DFT results

Crystal, Symmetry, System, experiment, Method, Remark, Result
NbCo₄Al, "F4̄3m, no. 216", "Cd-on-Al substitution, 1 out of 4", -, r2SCAN, -, density of states within about 0.4 eV of the Fermi energy 0.969 states/eV per atom; near-EF spin polarization -47.02 %; total magnetic moment per cell 23.72 Bohr magnetons; max. atomic spin moment ms 1.694 Bohr magnetons
SrMg₃La₂(101), "P4/mmm, no. 123", 15.1 Å thick film, -, PBEsol, -, density of states within about 0.2 eV of the Fermi energy 1.109 states/eV per atom
Sr₂InTaO₆, "C2/m, no. 12", "S-on-O substitution (3-fold site), 1 out of 24", "undoped Sr2InTaO6 (P21/c): band gap 3.84 eV (powder, diffuse reflectance)", PBEsol, -, computed largest eigenvalue gap in the neighborhood of the Fermi level 3.233 eV; computed gap between the highest occupied and lowest unoccupied levels 3.233 eV
ZrAu, "P4/mmm, no. 123", -, -, LDA, -, ΔHf -0.57 eV per atom
HfSSe, C2/m, "sheet, 1 layer", -, r2SCAN+D3(BJ), -, CBM depth below vacuum 5.10 eV
La₂RhBi₄, "P4̄m2, no. 115", "neutral vacancy on the Bi sublattice (site 3 of 3), supercell size: 28 atoms", -, PBEsol, -, density of states within about 0.4 eV of the Fermi energy 0.711 states/eV per atom
TaCoNiSi₃(112̄0), "R3m, no. 160", 9.6 Å thick film, -, LDA, -, density of states within about 0.2 eV of the Fermi energy 0.387 states/eV per atom
Ta₁₀W(001), "C2/m, no. 12", 18.5 Å thick film, -, r2SCAN, -, average nearest-neighbor distance ⟨dNN⟩ 2.753 Å; film thickness measured between the outermost atomic centers 17.33 Å; minimum distance between any two atoms 2.552 Å
Ba₃CaRh₂O₉, "P3̄m1, no. 164", "Ni-on-Rh substitution, 1 out of 4", -, HSE06, doubtful: the cell isn't fully relaxed, density of states within about 0.4 eV of the Fermi energy 0.102 states/eV per atom; near-EF spin polarization -99.98 %; total magnetic moment per cell 7 Bohr magnetons; max. atomic spin moment ms 1.401 Bohr magnetons
V2CrB6, P6/mmm, -, -, PBEsol, -, mean atomic volume 7.6 Å³/atom
Hf₃GeO₈, "I4̄2m, no. 121", "Ga-on-Ge substitution, 1 out of 4", -, HSE06, -, computed largest eigenvalue gap in the neighborhood of the Fermi level 6.241 eV; computed gap between the highest occupied and lowest unoccupied levels 0.000 eV
pentaniobium trisilicide, "Fmmm, no. 69", "Mg-on-Nb substitution (11-fold site), 1 out of 20", -, r2SCAN+SOC, -, density of states within about 0.4 eV of the Fermi energy 0.359 states/eV per atom
Pt₂AgZn₂(101), "P4/mbm, no. 127", 10.5 Å thick film, -, PBEsol, -, density of states within about 0.2 eV of the Fermi energy 0.352 states/eV per atom
Ag₇Al(100), "I4/mmm, no. 139", 4.0 Å thick film, -, r2SCAN+SOC, -, density of states within about 0.2 eV of the Fermi energy 0.322 states/eV per atom
InScO₃, "R3m, no. 160", "neutral vacancy on the O sublattice (site 1 of 3), relative to the pure elements, supercell of 35 atoms", -, SevenNet-0 (machine-learned potential), -, formation energy 6.12 eV
wurtzite-derived Mg₂PN₃, -, "As-on-P substitution, with 8.33% arsenic", "undoped Mg2PN3 (Cmc21): band gap 5.0 eV (powder, diffuse reflectance)", r2SCAN+D3(BJ), doubtful: the cell isn't fully relaxed, computed largest eigenvalue gap in the neighborhood of the Fermi level 4.247 eV; computed gap between the highest occupied and lowest unoccupied levels 4.247 eV
cesium hexabromotungstate(IV), "Fm3̄m, no. 225", "(111) face, 12.2 Å thick film", -, HSE03, -, work function 4.20 eV
In₃Ga₃SSe₅, "Cm, no. 8", "isolated sheet, layer count 1", -, SevenNet-l3i5+D3(BJ) (machine-learned potential), -, ΔHf -0.47 eV per atom
Pt₄Pd₃Sb(100), "I4/mmm, no. 139", 9.9 Å thick film, -, PBEsol, -, work function 5.19 eV
Y5Ir2Sb, I4/mcm, -, -, WC, -, density of states within about 0.4 eV of the Fermi energy 0.883 states/eV per atom
c-zirconium(IV) nitride, "I4̄3d, no. 220", "Mg-on-Zr substitution, 1 out of 12", -, PET-OMAD-S+D3(BJ) (machine-learned potential), -, energy of substitution 4.06 eV
La₅InTe₄, "I4/m, no. 87", "P-on-Te substitution, 1 out of 16", -, HSE06, doubtful: it includes the strain energy of another functional's geometry, energy of substitution 0.09 eV
In₄P₂AsSb, "Pmm2, no. 25", "Ge-on-P substitution (site 3 of 3), 1 out of 8", -, r2SCAN, doubtful, total magnetic moment per cell 0.490 Bohr magnetons; max. atomic spin moment ms 0.090 Bohr magnetons
Zr3TiSb2As2, P3m1, "Ta substituting for Zr (site 2 of 3), 1 in 12", -, PBEsol, -, energy of substitution 1.86 eV